| compound | space group | system | theory | remark | result | measured |
|---|---|---|---|---|---|---|
| rhombohedral Ba2AsBr | R-3m, No. 166 | - | HSE06 | - | theoretical energy band gap 1.85 eV | - |
| 4H-zinc(II) selenide | P63mc, No. 186 | - | an optimally tuned hybrid (PBE-based) | - | tuned short-range exact-exchange mixing parameter 35.4 %; spatial spread of the Wannier orbital on which the hybrid functional is tuned 2.92 Å² | - |
| trigonal calcium zinc arsenide CaZn2As2 | P-3m1, No. 164 | - | r²SCAN+rVV10 | - | r2SCAN-BTE phonon thermal conductivity at 300 K, maximised over all directions 5.97 W m⁻¹ K⁻¹ | - |
| γ-molybdenum monocarbide | P-6m2, No. 187 | - | r2SCAN | - | volume 10.3 A^3/atom | - |
| rhombohedral cobalt zinc silicide Co4ZnSi3 | R3, No. 146 | - | r2SCAN | - | density 7.29 g/cm³; signed distance to the hull of all other phases (positive above) 31 meV atom⁻¹; atomization energy per atom 4.64 eV/atom; electronic density of states at the Fermi level N(E_F) 0.21 per eV per atom | - |
| orthorhombic Li2FeSiS4 | Pmn21, No. 31 | - | HSE06 | - | theoretical minimum direct band gap 3.49 eV | - |
| HfNb2C2 | R-3m | - | r²SCAN, with independent particles | - | Im(ñ) of the film at 248 nm 2.41; film refractive index at 248 nm 2.48 | - |
| sarcopside-type Ni3(PO4)2 | P21/c | - | r²SCAN+U | - | bulk modulus B_0 113 GPa | - |
| Tl2Mn3F8 | R-3m | wavelength: 193 | HSE06 | - | real part of the complex refractive index at 193 nm from HSE06 bands 1.81; Δn at 193 nm (HSE06 bands) 0.209 | - |
| orthorhombic zirconium gallium germanide Zr4Ga3Ge | Pmm2, No. 25 | (110) slab | r2SCAN | - | surface formation energy 1.68 J m-2 | - |
| monoclinic niobium carbide Nb3C2 | C2/m, No. 12 | - | r²SCAN+rVV10 | - | volume 13.1 A^3/atom | - |
| tetragonal rubidium cadmium tin oxide Rb2CdSnO4 | I-4, No. 82 | - | r2SCAN | - | maximum electromechanical coupling coefficient k_t² 8.4 %; e_33,max 0.75 C/m2; highest e31,f of a substrate-clamped film 1.86 C/m2; largest g_33 over all crystal orientations 478.2 mV m/N; highest thin-film figure of merit for energy harvesting (e31,f²/ε) 26.7 GPa; hydrostatic piezoelectric coefficient d_h 0.0 pC/N | - |
| monoclinic cadmium platinum oxide Cd2Pt3O8 | C2/m, No. 12 | - | r²SCAN+U | - | bulk modulus B_0 136 GPa | - |
| Magnéli phase V5O9 | - | element: V | PBEsol+U+V (U and V by linear response) | - | PBEsol+U+V max. site moment 1.51 μB | - |
| tetragonal Ga4SnSb2Se | I-4, No. 82 | temperature: 300 | r²SCAN+rVV10 | - | lattice thermal conductivity κ_L in the c direction at 300 K from the phonon BTE with the r2SCAN functional 7.92 W m⁻¹ K⁻¹ | - |
| zinc orthosilicate-III | Pnma, No. 62 | - | r²SCAN's bands fitted to HSE06's (with spin-orbit coupling) | - | electronic band gap used (HSE06 hybrid functional, spin-orbit effects included) 4.66 eV | - |
| As2S3 | P21/c | - | HSE06+D3 | - | formation energy per atom -0.15 eV/atom | formation enthalpy = -91.6 kJ/mol, or -0.19 eV/atom (orpiment, 298.15 K) |
| monoclinic SrAlSiN3 | Cc, No. 9 | temperature: 600, bands: hse06, carriers: holes, doping: 19 | strained cells' levels (r²SCAN, without spin-orbit coupling) | - | hole deformation potential 2.5 eV | - |
| orthorhombic copper indium tin sulfide CuInSnS4 | Imma, No. 74 | - | HSE06 | - | aa component of the lattice thermal conductivity tensor at 300 K (phonon Boltzmann equation, DFT-HSE06) 2.81 W m⁻¹ K⁻¹; HSE06-BTE κ_l ∥ b at 300 K 1.88 W m⁻¹ K⁻¹; BTE-predicted c-direction phonon thermal conductivity κ_ph at 300 K in HSE06 2.58 W m⁻¹ K⁻¹; phonon MFP at 50% of cumulative κ_L at 300 K from the HSE06 Boltzmann transport equation 43.2 nm; average lattice thermal conductivity without isotope scattering at 300 K from the Boltzmann transport equation using HSE06 2.43 W m⁻¹ K⁻¹; 4-phonon scattering normalised by total scattering for heat-transporting modes at 300 K (phonon Boltzmann equation, HSE06 hybrid DFT) 13.1 % | - |
| β-La2WO6 | P212121 | - | HSE06 | - | volume 13.8 A^3/atom | La2WO6 (Pmn21): volume = 15.04 Å³/atom (298 K, diffraction) |
| orthorhombic strontium vanadium oxide SrV2O5 | Pmmn, No. 59 | - | r2SCAN | - | magnetic moment per atom 0.00 μ_B/atom | - |
| hexagonal cadmium chloride hydroxide | P63mc, No. 186 | - | r²SCAN+D4 | - | static relative permittivity 7.8 | - |
| monoclinic AgGaTeSe | Cc, No. 9 | - | strained cells' levels (r²SCAN, without spin-orbit coupling) | - | deformation potential constant E_1 for electrons 6.1 eV | - |
| trigonal InSb4Te7 | P-3m1, No. 164 | - | anisotropic Eliashberg theory in PBEsol | - | anisotropic Eliashberg T_c 1.4 K | - |
| monoclinic Zn4(P2S6)3 | C2/m, No. 12 | - | AMSET without the carriers' screening of phonons (r²SCAN's bands fitted to HSE06's, with spin-orbit coupling) | - | ratio of POP to total scattering rate for holes in the pristine crystal at T = 900 K 94 %; AMSET peak σS² along the most favorable axis divided by σS² along the least favorable axis at equal p-type doping and 900 K 9.7; doping-optimised p-type AMSET power factor along the most favourable axis at 900 K 4.1 μW/(cm K²); p-type conductivity at p = 10¹⁹ cm⁻³ and 900 K (AMSET) 2 S/cm; μ_h (p = 10¹⁹ cm⁻³, 900 K, AMSET) 1 cm² V⁻¹ s⁻¹ | - |
| Sr5Al6O14 | Cmc21 | - | r2SCAN | - | phonon mean free path at which the normalized cumulative κ_L reaches 0.5 (BTE with r2SCAN, T = 300 K) 32.1 nm; proportion of heat-carrying phonon scattering due to four-phonon interactions in an r2SCAN BTE calculation at 300 K 10.8 % | - |
| tetragonal Ba5SbI4 | I4/m, No. 87 | - | r²SCAN+rVV10 | - | unscreened plasma frequency along a 3.35 eV; plasma energy along the b direction 3.35 eV; ħω_p,c 3.92 eV; largest principal plasma frequency 3.92 eV | - |
| monoclinic barium bismuth oxide Ba2Bi2O5 | P21/c, No. 14 | - | r²SCAN's bands fitted to HSE06's (with spin-orbit coupling) | - | electronic band gap used (HSE06 hybrid functional, spin-orbit effects included) 2.96 eV | - |
| rhombohedral Bi3O3S | R-3, No. 148 | (11-26) slab | r2SCAN | - | surface formation energy 0.27 J m-2 | - |
| PbBi2Nb2O9 | I4/mmm | - | HSE06 | - | volume 13.4 A^3/atom | volume = 13.78 Å³/atom (diffraction) |
| triclinic iron oxide Fe15O16 | P1, No. 1 | - | r²SCAN+U | without LO-TO splitting | maximum zone-center phonon frequency (no LO-TO splitting) 610 1/cm | - |
| Nd2Cu2Cd | Cmmm | wavelength: 633, thickness: 10 | PBEsol | - | b* value 9; C*_ab 9; solar-weighted absorptance of a planar surface 37 %; luminous transmittance in daylight (10 nm film) 35 %; width of the photon-energy range with indefinite permittivity 0.00 eV; reflectance contrast between polarisations at 633 nm 4 points | - |